First-principles data

LiSr2BeB3O8 (space group P21/c, monoclinic) by r2SCAN => atomic volume 11.5 Å³ per atom; vs lab value: volume = 11.46 Å³/atom (293 K, diffraction)
Ba2Au3SnGe4 (space group P-4m2) by r2SCAN => unscreened Drude plasma energy 3.45 eV, smallest principal Drude plasma energy ħω_p 1.88 eV, energy of the lowest plasmon mode 12.09 eV, total solar absorptance of an opaque surface 40 %, daylight transmission at 10 nm thickness 25 %, hyperbolic bandwidth 0.00 eV
Sr2MgZn7 (space group P-4m2) by r2SCAN => CIELAB lightness 88, CIE 1976 a* coordinate -2, color parameter b* 14, metric chroma C*_ab 15
Tl2NpW3O12 (space group R-3m) by r2SCAN => electron effective mass in the ab plane 1.4 m_e, m_e*[001] 0.80 m_e